We ran GLLB-SC on Ge2ZrTiO8 (Cmm2) and found that its calculated direct band gap is 3.980 eV.

We ran PBEsol+DMFT on CuRhTe4 (P2/m, no. 10) (-0.8% [100] uniaxial strain) and found that its largest persistent d-electron local moment in the paramagnet is 0.035 μ_B, its instantaneous d-shell moment (maximum over sites) is 1.144 μ_B and its quasiparticle mass enhancement is 1.020.

Experimentally, Al3Ga2N5 (alloy, P63mc) has a band gap of 5.0 eV (film, 10 K, band-edge photoluminescence peak). When Al3Ga2N5 (Imm2, no. 44) (under 5 GPa pressure) is calculated with HSE06, the calculated direct band gap is 4.609 eV.

When Zn2Ga2Sn2Bi5Sb (C2) is calculated with r2SCAN, the calculated density is 6.945 g/cm^3, the mean distance to the closest neighbouring atom is 2.735 angstrom, the a is 6.460 angstrom, the cell parameter along the b axis is 19.18 angstrom, the lattice parameter c is 6.463 angstrom and the angle between the a and c axes of the conventional cell is 90.60 degrees.